{"formula": "LiRhSn4", "sg": "I4/mcm", "expt.": "a = 6.587, c = 11.364 Å (diffraction)", "xc": "r²SCAN", "unit-cell parameter a [Å]": 6.636, "c [Å]": 11.413}
{"formula": "*CH2NC(CH3)NC + *O → *CHNC(CH3)NC + *OH on Ir(111)", "xc": "harmonic transition-state theory on r2SCAN+rVV10//rev-vdW-DF2", "remark": "the same calculation in rev-vdW-DF2 missed its lab check on barriers", "log10 of the forward rate constant in site⁻¹ s⁻¹ at 200 °C and unit coverages": 2.7, "log10 of the forward rate constant in site⁻¹ s⁻¹ at 300 °C and unit coverages": 4.5, "log10 of the forward rate constant in site⁻¹ s⁻¹ at 400 °C and unit coverages": 5.7, "log10 of the reverse rate coefficient in s⁻¹ per surface site at 300 °C, for unit coverages of the reacting species": 4.8}
{"formula": "P substituting for Si at the Σ5 (310)[001] symmetric tilt grain boundary in fluorite CoSi2", "case": "1.12 solute atoms per nm²", "xc": "r²SCAN", "remark": "not checked against measurements; a lower structure may exist", "segregation energy at the most favourable site relative to the corresponding bulk CoSi2 site, negative if bound [eV]": -0.59}
{"formula": "isolated Ca⁰–Te⁰ atom pair", "case": "lowest electronic state found, spin-unrestricted", "xc": "scalar-relativistic r2SCAN", "⟨S**2⟩ at r = 2 Å": 0.00, "⟨S**2⟩ at r = 2.2 Å": 0.00, "⟨S**2⟩ at r = 2.4 Å": 0.00}
{"formula": "ZnTe", "case": "substitutional Ge impurity at the Zn site", "xc": "HSE06", "nearest-neighbour distance dNN of Ge (neighbour: Te), charge +2 [Å]": 2.62, "off-center distance of the Ge dopant, charge state +2 [Å]": 0.02, "nearest-neighbour distance dNN of Ge (neighbour: Te), charge +1 [Å]": 2.70, "off-center distance of the Ge dopant, charge state +1 [Å]": 0.03, "nearest-neighbour distance dNN of Ge (neighbour: Te), charge 0 [Å]": 2.78, "off-center distance of the Ge dopant, charge state 0 [Å]": 0.27}
{"formula": "a-InGaZnO4 at a low density of 5.53 g/cm³", "case": "O atom (bonded to 1 Ga and 3 Zn; 2.75 Å from the defect) at an O vacancy holding two H (charge +2; as one H on metal and a hydroxyl; the missing O was bonded to 2 In and 1 Zn; nearest metals In at 2.1 Å, In at 2.1 Å, Zn at 2.6 Å, Zn at 3.6 Å and Zn at 3.6 Å)", "xc": "r²SCAN", "remark": "such values missed their lab check; a learned potential made the glass", "¹⁷O quadrupole coupling constant (C_Q) [MHz]": 2.81, "EFG asymmetry parameter η": 0.83}
{"formula": "adsorbate-free In2O3(111) (bixbyite)", "case": "ligand transfer O* + BF3 → O-BF2* + F*, which hands F to a top In atom (originally bonded to 5 O), 1.78 nm² cell", "xc": "r2SCAN+rVV10", "remark": "not checked against measurements; the ligand ends on another atom", "energy barrier from the adsorbed state [eV]": 0.51, "saddle-point energy relative to the separated reactants [eV]": -1.48, "reverse activation energy [eV]": 0.21}
{"formula": "slab model of the orthorhombic Pca21 Hf0.5Zr0.5O2 (110) surface (free-standing, 8 cation layers)", "case": "polar axis c, Hf and Zr in alternate planes, with 1 × (3 O replaced by 2 N) on each face per 37 Å² cell", "xc": "one-shot HSE06 on r2SCAN+rVV10 orbitals and geometries", "remark": "not checked against measurements; the k-mesh can miss a band edge", "EEA from the bulk CB edge on the high-vacuum-level side of the film [eV]": 0.94, "electron affinity from the bulk CBM at the surface with the lower vacuum level [eV]": 0.59}
{"formula": "amorphous In-Zn oxide (In:Zn = 1:2)", "case": "interstitial H (charge 0; as H on metal; nearest metals Zn at 2.2 Å, In at 2.5 Å, In at 2.6 Å, In at 2.9 Å and Zn at 3.0 Å)", "xc": "HSE06 on r2SCAN geometries", "remark": "not checked against measurements; a learned potential made the glass; the structure isn't a minimum in HSE06; this form is never the stable one in HSE06", "standard deviation of the full EPR spectrum due to In, Ga and H hyperfine splittings [mT]": 25.9, "square root of the second central moment of the full EPR spectrum due to In, Ga and H hyperfine interactions without the nucleus contributing most [mT]": 14.3, "spin PR (fraction of the ~160-atom supercell)": 0.024}
{"formula": "V_O near the interfaces of a HfO2/SiO2 bilayer on Si(001)", "case": "0.9 Å into the amorphous SiO2 from interface 4, the lower (001) face of Si against SiO2, at a site bonded to 2 Si", "xc": "r²SCAN", "remark": "one site in one model; shallow levels aren't counted", "stable charge q for EV ≤ EF ≤ EC of Si [e]": 0.00}
{"formula": "clean (0001) surface of cobalt", "case": "Al atom (in C4H10Al; bonded to 2 C, and to 3 Co of the surface) of reacted AlEt3 (split into C4H10Al (on Co) and C2H5 (on Co)), coverage 1.19 per nm²", "xc": "RPBE ΔSCF on r2SCAN+rVV10 geometries", "remark": "its lab check passed, but had no case like this; its calibration, in a metal, may not carry over; other products may be lower", "Al 2p3/2 binding energy (referenced to the Fermi level, calibrated to one measured line) [eV]": 72.21}
{"formula": "gas-phase dissociative ionization e⁻ + MoO(Me-amd) → MoO + Me-amd⁺ (rearranged) + 2 e⁻", "case": "Me-amd: N,N'-dimethylacetamidinato", "xc": "PBE0-D3(BJ)//ωB97X-D3(BJ)", "remark": "not checked against measurements", "thermochemical threshold at 0 K [eV]": 12.68}
{"formula": "CH3 adsorbed on Mo(110) already carrying 7.1 F adatoms per square nanometre", "case": "1.12 nm² cell", "xc": "optB88-vdW//rev-vdW-DF2", "remark": "the same calculation in rev-vdW-DF2 missed its lab check on clean surfaces; the layer rearranges into a higher form than its reference, and a lower one may exist", "adsorption energy, with more negative values meaning stronger binding [eV]": -2.10, "change in E_ads with respect to the pristine surface (positive = less strongly bound) [eV]": 0.47}
{"formula": "W5Si3", "sg": "I4/mcm", "case": "0.2 at.% excess W", "xc": "r2SCAN + transition-state theory with r2SCAN vibrations", "remark": "this method missed its lab check on diffusion in compounds; leaves out a mechanism that could be faster; a lower path may exist", "local Arrhenius slope −kB ∂ln D/∂(1/T) at 300 °C for net-transport, non-tracer D of W along c [eV]": 3.69, "log10 of the mass-transport (non-tracer) diffusion coefficient of W along the c axis in cm²/s at 100 °C": -50.4, "log10 of the mass-transport (non-tracer) diffusion coefficient of W along the c axis in cm²/s at 300 °C": -33.1, "log10 of the mass-transport (non-tracer) diffusion coefficient of W along the c axis in cm²/s at 400 °C": -28.2, "pre-exponential factor of the net-transport (non-tracer) diffusion coefficient of W along the c axis [cm²/s]": 0.2, "activation volume of the non-tracer, net-transport diffusivity of W in the [001] direction [atomic volumes]": 0.62}
{"formula": "rutile SnO2", "sg": "P42/mnm", "case": "C on O's site", "xc": "HSE06", "remark": "this charge state isn't settled", "nearest-neighbour distance dNN of C (neighbour: Sn), charge -1 [Å]": 2.06, "off-center distance of the C dopant, charge state -1 [Å]": 0.04}
{"formula": "a-SiO2 slab with 4.1 surface OH per nm²", "case": "reaction O-H* + MoCl5 → O-MoCl4* + HCl at a full inhibitor layer of acetic acid (bound by AcOH + OH* → C2H3O2* + H2O; 3.4 per nm²), 1.45 nm² cell", "xc": "r2SCAN+rVV10", "remark": "not checked against measurements; one patch of a glass that a learned potential made; the slab has a lower form", "ΔE‡ relative to the separated reactants [eV]": 1.33, "reaction barrier from the adsorbed state [eV]": 2.51, "TS energy on the inhibited surface relative to that on the uninhibited surface, each at its best site [eV]": 1.74, "ΔE_rxn (separated reactants → adsorbed products) [eV]": -0.06, "overall energy change of reaction from isolated reactants to isolated products [eV]": 0.45}
{"formula": "amorphous oxide with a metal composition of In:Ga:Zn = 2:3:1", "case": "Ga atom (bonded to 5 O; 4.00 Å from the defect) at an O vacancy (charge +2; the missing O was bonded to 1 In and 2 Ga; nearest metals Ga at 2.2 Å, In at 2.3 Å, Ga at 2.4 Å, Ga at 3.4 Å and Zn at 3.5 Å)", "xc": "r²SCAN", "remark": "such values missed their lab check; a learned potential made the glass", "⁷¹Ga quadrupolar coupling constant C_Q [MHz]": 24.5, "EFG asymmetry parameter η": 0.40}
{"formula": "wurtzite GaN with In on 16.7% of the cation sites", "case": "(0001) film at -2% biaxial strain, one quasi-random Ga40In8N48 cell", "xc": "r2SCAN+rVV10", "remark": "the same calculation in HSE06 missed its lab check", "calculated bandgap energy (counting any defect levels) [eV]": 1.81}
{"formula": "carbon-doped oxide (SiCOH) with two CH3 for every three Si (amorphous Si27C18O45H54 model)", "case": "reaction Si-CH3 + HF → Si-F + CH4 of one molecule with one Si-CH3 bond, at one 1.83 Å bond picked for a low transition state, with the attacked Si bonded to 3 O and 1 C, and the leaving C to 3 H and 1 Si at angles of 109°, 110° and 113° to the bond, at the transition state", "xc": "r2SCAN+rVV10", "remark": "the glass is a bond-switching model", "partial-Hessian imaginary frequency (remaining host atoms fixed) [cm-1]": 665, "interatomic distance from the attacked Si center to the leaving-group C [Å]": 2.08, "Si–F distance (attacked atom to the molecule's F) [Å]": 1.95, "d(F_molecule–H_transferred) [Å]": 1.26, "interatomic distance between the departing C and the migrating H [Å]": 1.28}
{"formula": "a-Si3N4", "case": "reaction Si-N + NH3 → Si-NH2 + H-N of one molecule with one Si-N bond, at one 1.65 Å bond picked for a low transition state and for a low product, with the attacked Si bonded to 4 N, and the leaving N to 3 Si at angles of 118° and 132° to the bond", "xc": "r2SCAN+rVV10", "remark": "this method missed its lab check on reaction energies; a learned potential made the glass; the attacked bond doesn't fully break", "reaction Gibbs energy at 25 °C and 1 bar partial pressure of each gas [eV]": 0.33, "reaction Gibbs energy at 400 °C and 1 bar partial pressure of each gas [eV]": 0.99, "reaction Gibbs energy at 900 °C and 1 bar partial pressure of each gas [eV]": 1.84}
{"formula": "Si", "case": "Hf substitutional, neutral, Hf relaxed off the site", "xc": "PBEsol", "remark": "from a small supercell, whose images affect the defect strongly", "interatomic distance from Hf to each of its 3 nearest Si among the neighbours of Hf and of its original site [Å]": 2.52, "Hf–Si stretching force constant for the 3 nearest Si atoms among the neighbors of Hf and of its initial site [eV/Å²]": 9.6, "d(Hf–Si) for the 4th closest Si atom among the neighbours of Hf and of its initial site [Å]": 2.84, "Hf–Si stretching force constant for the 4th nearest Si among the neighbors of Hf and of its initial site [eV/Å²]": 2.9, "hafnium–silicon separation for the 5th to 7th nearest Si atoms in the combined coordination environment of Hf and its original site [Å]": 3.07, "Hf–Si bond-stretching force constant (5th to 7th closest Si atoms among the neighbours of Hf and of its original site) [eV/Å²]": 1.1}
{"formula": "Si dangling bond backed by two O and one Si near the SiO2/Si(111) interface", "case": "1.4 Å into the amorphous SiO2 from interface 1", "xc": "HSE06", "remark": "one site in one model", "total spin magnetisation in charge state 0 [Bohr magnetons]": 1, "nearest-neighbour distance of the Si atom (Si–O), q = 0 [Å]": 1.647, "IAO atomic charge of Si for the defect in charge state 0 [e]": 0.99, "Hirshfeld spin population of the most spin-polarized atom, Si, charge state 0 [Bohr magnetons]": 0.57}
{"formula": "gaseous InCl3(py)⁺", "case": "doublet, cation of: trichloro(pyridine)indium", "xc": "ωB97X-D3(BJ)", "highest Hirshfeld atomic spin density on any Cl atom": 0.50, "Hirshfeld spin population on the pyridine ligand": 0.00}
{"formula": "zinc-blende AlAs", "sg": "F-43m", "case": "Sn on Al's site, charge +1, no free-carrier scattering", "xc": "r2SCAN + T-matrix and Boltzmann transport", "remark": "this method missed its lab check on dopants that give free carriers; the defect's scattering is probably a little low", "kL (300 K, defect conc. 1e17 cm⁻³) [W/m-K]": 100, "κL at room temperature with 1 × 10¹⁸ defects/cm³ [W/m-K]": 97.0, "phonon contribution to the thermal conductivity at room temperature with 1 × 10¹⁹ defects per cm³ [W/m-K]": 78.2, "lattice thermal conductivity (LTC) with 1 × 10^20 defects/cm^3 at room temperature [W/m-K]": 39.2, "kL (300 K, defect conc. 1e21 cm⁻³) [W/m-K]": 14.4}